rSCAN gives CdHgS2 (space group P-4m2) a mean atomic volume of 25.7 Å^3/atom.
GGA-PBE predicts that MgGaCH (space group P4/mmm) has a mean atomic volume of 11.0 Å^3/atom.
As measured, Nb (Im-3m) has a volume of 18.07 Å³/atom (diffraction). TPSS predicts that body-centered cubic niobium has a mean atomic volume of 17.9 Å^3/atom.
GGA-PBEsol predicts that mercury zinc telluride (HgZnTe2) (space group R-3m) has a mean atomic volume of 24.9 Å^3/atom.
GGA-PBE gives intermetallic CuZr (space group Pm-3m) a mean atomic volume of 17.5 Å^3/atom.
GGA-PBEsol gives cadmium copper sulfide (CdCu4S5) (space group R3m) a mean atomic volume of 18.2 Å^3/atom.
SevenNet-0 (machine-learned potential) gives CuAu-ordered GaInP2 (space group P-4m2) a mean atomic volume of 23.5 Å^3/atom.
GGA-PBEsol gives platinum palladium silicide (PtPdSi) (space group Pm) ((001)-plane biaxial strain: +1.5%) a mean atomic volume of 14.2 Å^3/atom.
GGA-PBEsol gives GaBN2 (space group P3m1) (+0.8% biaxial strain in the (0001) plane) a mean atomic volume of 8.7 Å^3/atom.
PET-OMat-S (machine-learned potential) predicts that intermetallic YCoPb5 (space group P4/mmm) has a mean atomic volume of 26.8 Å^3/atom.
GGA-PBE predicts that intermetallic PtCuAl2 (space group P2/m) has a mean atomic volume of 14.4 Å^3/atom.
PBE+D3(BJ) gives Ga4Na4SSe7 (space group P3m1) a mean atomic volume of 25.4 Å^3/atom.
r²SCAN predicts that BGa2InN4 (space group P3m1) has a mean atomic volume of 11.0 Å^3/atom.
rigid-ion Morse (force field) gives O8Si3Zr (space group C2/m) a mean atomic volume of 9.4 Å^3/atom.
In the lab, SiO2 (P41212) shows a volume of 14.11 Å³/atom (10 K, diffraction). rigid-ion Morse (force field) gives alpha-cristobalite silica a mean atomic volume of 13.3 Å^3/atom.
PET-MAD-S 1.6+D3(BJ) (machine-learned potential) gives Al5BN6 (space group R3) (+2.4% uniaxial strain along [0001]) a mean atomic volume of 9.6 Å^3/atom.
GGA-PBE gives titanium nickel germanide (TiNiGe2) (space group Pmn21) a mean atomic volume of 15.2 Å^3/atom.
PET-OMat-S (machine-learned potential) predicts that AsBaCaI (space group Pmm2) has a mean atomic volume of 48.9 Å^3/atom.
PET-MAD-S 1.6+D3(BJ) (machine-learned potential) gives indium gallium aluminum antimonide (InGaAlSb3) (space group P3m1) (under uniaxial strain of +1% in the [1-100] direction) a mean atomic volume of 30.7 Å^3/atom.
PET-MAD-S 1.6 (machine-learned potential) predicts that WGeSi (space group I4mm) has a mean atomic volume of 14.2 Å^3/atom.
GGA-PBE predicts that magnesium zinc oxide (MgZn3O4) (space group Cm) has a mean atomic volume of 12.3 Å^3/atom.
Experimentally, Ta2C (P-3m1) has a volume of 13.77 Å³/atom (293 K, diffraction). WC gives Ta2C (space group Pbcn) a mean atomic volume of 13.6 Å^3/atom.
PET-OMAD-S+D3(BJ) (machine-learned potential) gives Al2SeS (space group R3m) (+2.4% biaxial strain in the (0001) plane) a mean atomic volume of 22.5 Å^3/atom.
When KBiO2 (C2/c) is measured, the volume is 18.92 Å³/atom (diffraction). MACE-MPA-0 (machine-learned potential) gives potassium bismuth oxide (KBiO2) (space group R-3m) a mean atomic volume of 18.2 Å^3/atom.